Simulation summary

rVV10 predicts that MgCd2Zn3Te6 (P3m1) has a volume of 33 Å³/atom.
vdW-DF3-opt1 predicts that Zr3C2As (P63/mmc) has a volume of 15 Å³/atom.
LDA gives Sc3Y2N5 (I4/mmm) a volume of 12 Å³/atom.
r2SCAN predicts that ordered YAgSe0.5S1.5 (Cm) has a volume of 24 Å³/atom.
AM05 gives Hf2Ti3Mn (R-3m) a volume of 17 Å³/atom.
PBEsol predicts that AgV4GaC2 (P-6m2) has a volume of 12 Å³/atom.
PBEsol gives ordered In2Si0.5Ge1.5O7 (R-3m) a volume of 10 Å³/atom.
HSE06 predicts that La2NiZn (Amm2) has a volume of 26 Å³/atom.
LDA predicts that PdIn (P63/mmc) has a volume of 19 Å³/atom.
Stillinger-Weber (force field) predicts that Cd4HgSTe4 (R3m) has a volume of 32 Å³/atom.
HSE06 predicts that YAg2Ga2 (I4/mmm) has a volume of 20 Å³/atom.
TM gives bismuth ferrite (BiFeO3) (Pm) (remark: not the ground state) a volume of 13 Å³/atom. In the lab, BiFeO3 (R3c) shows a volume of 12.36 Å³/atom (296 K, diffraction).
PET-OMAD-S (machine-learned potential) gives AuAg (Pmmn) a volume of 17 Å³/atom.
PET-OMat-S (machine-learned potential) predicts that ZrTa2Rh9 (P-3m1) has a volume of 15 Å³/atom.
EAM (force field) predicts that Fe5Pt (Cmmm) has a volume of 12 Å³/atom.
HSE12s predicts that ScNi4Al (Cmmm) has a volume of 13 Å³/atom.
HSE06 gives LaY2NC2 (P-3m1) (ε_biax = -1% in the (0001) plane) a volume of 17 Å³/atom.
optB88-vdW predicts that lead metastannate (PbSnO3) (R-3) (remark: doubtful: it relaxed to a cell whose proportions differ from the given one's by over 8%) has a volume of 16 Å³/atom. In experiments on PbSnO3 (Fd-3m), the volume is 15.39 Å³/atom (diffraction).
r2SCAN gives BaMn2Bi2 (I4/mmm) (0.5 GPa) a volume of 30 Å³/atom.
rMS-RPBEl predicts that Cd3In2GaP3Se3 (Cm) has a volume of 27 Å³/atom.
PBEsol gives NbW2MoC4 (Cmm2) a volume of 10 Å³/atom.
PBEsol gives LaAu4Sn (P6/mmm) a volume of 22 Å³/atom.
WC predicts that LiHfPtGa (F-43m) has a volume of 15 Å³/atom.
BEEF-vdW gives Rh5Ni (P4/mmm) a volume of 14 Å³/atom.
r²SCAN-L predicts that RhPt2 (P-3m1) has a volume of 15 Å³/atom.
PBEsol gives Cu2NiSiSe4 (Fmm2) a volume of 20 Å³/atom.
r²SCAN+rVV10 gives Cd6S3SeTe2 (P3m1) a volume of 29 Å³/atom.
PBEsol predicts that ordered Ga0.5Al0.5BAs2 (Cm) has a volume of 18 Å³/atom.
BEEF-vdW gives Ni3Cu2Ga (P2/m) a volume of 12 Å³/atom.
HSE06 gives BaRh2Ga3 (P6/mmm) a volume of 19 Å³/atom.
r2SCAN predicts that NbPtGa (F-43m) has a volume of 18 Å³/atom.
HSEsol predicts that ordered AlAs0.2Sb0.8 (R3m) (6 GPa) has a volume of 25 Å³/atom.